Simulation summary

r2SCAN predicts that a (110) slab of fcc Li (thickness t = 9.2 Å) has a vacuum work function of 3.05 eV. In experiments on Li (Im-3m), the work function is 3 eV.
PBE gives a (11-20) slab of rhombohedral CoNiSi4 (cobalt nickel silicide) (R-3m) (thickness t = 3.8 Å) a vacuum work function of 4.65 eV.
PBEsol gives a (100) slab of tetragonal HgTe (mercury telluride) (I-4m2) (thickness t = 8.8 Å) a vacuum work function of 4.74 eV. As measured, HgTe (F-43m) has a work function of 5.9 eV.
PBEsol predicts that a (11-20) slab of AlB2-type YB2 (P6/mmm) (thickness t = 11.5 Å) has a vacuum work function of 2.97 eV.
PBEsol gives a (100) slab of MnP-type NiSi (Pnma) (thickness t = 7.7 Å) a vacuum work function of 4.90 eV. In the lab, NiSi (Pnma) shows a work function of 4.84 eV (approximate value).
PBEsol gives a neutral Si vacancy (site 3 of 3) in a sheet of Si3H (32-atom cell) a vacuum work function of 4.69 eV.
r2SCAN gives a (11-20) slab of rhombohedral TaTiCN (R3m) (thickness t = 6.1 Å) a vacuum work function of 3.78 eV.
r2SCAN predicts that the (010) surface of ZrTiNiSi3 (Amm2) (7.4 Å film) has a vacuum work function of 4.37 eV.
HSE06 predicts that a (111) thin film of La-Bi compound LaBi3 (ca. 9 Å thick) (remark: doubtful: this k-mesh is coarse for a metal) has a vacuum work function of 3.85 eV.
LDA gives a sheet of C (R-3m) (1 layer) (remark: doubtful) a vacuum work function of 4.48 eV. When C (graphene, P63/mmc) is measured, the work function is 4.6 eV (monolayer).
PBE predicts that a (0001) slab of hexagonal Ag3As (silver arsenide) (P6_3/mmc) (thickness t = 9.6 Å) has a vacuum work function of 4.49 eV.
LDA predicts that the (001) surface of C54 TiSi2 (Fddd) (6.4 Å film) has a vacuum work function of 4.03 eV. In the lab, TiSi2 (Fddd) shows a work function of 3.95 eV.
r2SCAN gives the (100) surface of D023 ZrAl3 (I4/mmm) (4.0 Å film) a vacuum work function of 4.00 eV. Experimentally, ZrAl3 (phase not stated) has a work function of 3.31 eV (1400 K, approximate).
LDA gives a (010) slab of orthorhombic TiPdSi2 (titanium palladium silicide) (Pmc2_1) (thickness t = 14.3 Å) a vacuum work function of 4.74 eV.
PBE gives a (11-20) slab of hexagonal Ga-Au-Bi compound Ga2AuBi3 (P6/mmm) (thickness t = 5.4 Å) a vacuum work function of 3.87 eV.
r2SCAN predicts that the (010) surface of TaWSi4 (Cmmm) (15.9 Å film) has a vacuum work function of 4.32 eV.
PBE predicts that a (101) slab of tetragonal CuO (copper oxide) (P4_2/mmc) (thickness t = 7.6 Å) has a vacuum work function of 5.57 eV. In experiments on CuO (C2/c), the work function is 5.34 eV (photoelectric threshold of semiconductor, surface possibly not fully clean).
optB88-vdW predicts that a freestanding sheet of 2H-TaS2 (1L) has a vacuum work function of 6.14 eV. Experiment gives TaS2 (P63/mmc) a work function of 5.6 eV.
revPBE predicts that a (001) slab of rock-salt BiY (Fm-3m) (thickness t = 12.7 Å) has a vacuum work function of 3.88 eV.
PBEsol gives a (001) slab of rutile MoO2 (thickness t = 4.7 Å) a vacuum work function of 3.17 eV. Experiment gives MoO2 (P21/c) a work function of 5.9 eV (photoemission spectroscopy).
PBEsol predicts that a (001) slab of K2NiF4-type CrSr2O4 (thickness t = 12.7 Å) has a vacuum work function of 2.63 eV.
PBEsol predicts that the (11-20) surface of InGaNSb (R3m) (9.7 Å film) has a vacuum work function of 4.30 eV.
PBEsol gives a (11-20) slab of trigonal TaWN2 (tantalum tungsten nitride) (P3m1) (thickness t = 4.5 Å) a vacuum work function of 3.53 eV.
PBE predicts that a (010) slab of orthorhombic Fe-Co compound FeCo (Cmmm) (thickness t = 8.1 Å) has a vacuum work function of 4.87 eV.
PBEsol predicts that a (10-10) slab of 1T-NiTe2 (P-3m1) (thickness t = 6.7 Å) has a vacuum work function of 5.00 eV. Measurements on NiTe2 (P-3m1) find a work function of 4.5 eV (single crystal, (0001) face, 300 K, low-energy cutoff in two-photon photoemission).
LDA gives the (010) surface of ZrTiSi4 (Amm2) (3.6 Å film) a vacuum work function of 4.55 eV.
r2SCAN gives a (0001) slab of trigonal Fe-Pt-Ni compound Fe2PtNi9 (P-3m1) (thickness t = 12.4 Å) a vacuum work function of 5.15 eV.
r2SCAN gives a (11-20) slab of hexagonal ordered Hf0.25Zr0.75 (P-6m2) (thickness t = 6.4 Å) a vacuum work function of 3.24 eV.
LDA gives a (001) slab of MoSi2-type AlAu2 (thickness t = 13.1 Å) a vacuum work function of 5.19 eV.
PBE gives a (110) slab of tetragonal Ru-Pt-Ni compound Ru2PtNi (P4mm) (thickness t = 5.7 Å) a vacuum work function of 5.01 eV.
LDA predicts that a (11-20) thin film of Hf-Sn compound HfSn (thickness of about 8 Å, with substitution of the outermost Hf by Be) has a vacuum work function of 4.26 eV.
HSE06 gives a freestanding sheet of monoclinic InSbSe3 (C2/m) (1L) a vacuum work function of 5.60 eV.